Simulation summary

Q: What does DFT (r2SCAN) give for LaRhIn5 [P4/mmm]?
A: The unit-cell parameter a is 4.710 Å and the lattice parameter c is 7.639 Å.
Measurements on it find a = 4.673, c = 7.59 Å (single crystal, single-crystal X-ray diffraction).

Q: What does DFT (r2SCAN) give for ordered Hg0.5Zn0.5S [R3m]?
A: The unit-cell parameter a is 3.977 Å, the lattice parameter c is 19.84 Å, the mass density is 6.050 g/cc, the average distance from each atom to its closest neighbor is 2.388 Å and the mean Hg–neighbor distance (4 nearest neighbors) is 2.535 Å.

Task: estimate the DFT (PBEsol) result for C on the N site (C_{N}) (next to 4 In and 2 Sc) in ordered Sc0.6In0.2Al0.2N [I4mm] (20% C).
Answer: unit-cell parameter a 3.138 Å, lattice parameter c 22.86 Å, ⟨d⟩ from the doped site to its 6 NNs 2.304 Å and relative change in volume per atom 2.459 %

Q: What does DFT (PBE) give for Ti on the Fe site (Ti_{Fe}) in FeInLi2O4 [F222] (1 in 4)?
A: The unit-cell parameter a is 6.010 Å, the unit cell dimension b is 6.008 Å, the lattice parameter c is 9.251 Å, the ⟨d⟩ from the doped site to its 6 NNs is 2.016 Å and the relative change in volume per atom is 0.800 %.

Task: estimate the DFT (PBEsol) result for RbBF4 [Cmcm].
Answer: unit-cell parameter a 7.757 Å, unit cell dimension b 7.071 Å and lattice parameter c 7.945 Å

Task: estimate the DFT (r2SCAN) result for Zr on the Y site (Zr_{Y}) in AuYGe [Cmc21] (1 in 8).
Answer: unit-cell parameter a 4.420 Å, unit cell dimension b 7.644 Å, lattice parameter c 7.323 Å, ⟨d⟩ from the doped site to its 14 NNs 3.193 Å and relative change in volume per atom -1.469 %

Task: estimate the DFT (PBE) result for As on the Si site (As_{Si}) in CaGeSi [Cm] (1 in 12).
Answer: unit-cell parameter a 6.786 Å, unit cell dimension b 3.921 Å, lattice parameter c 5.755 Å, ⟨d⟩ from the doped site to its 3 NNs 2.583 Å and relative change in volume per atom 0.153 %

Task: estimate the DFT (PBE) result for InGaAsP [P3m1].
Answer: unit-cell parameter a 4.131 Å, lattice parameter c 6.802 Å, mass density 4.797 g/cc, average distance from each atom to its closest neighbor 2.467 Å and minimum interatomic distance 2.395 Å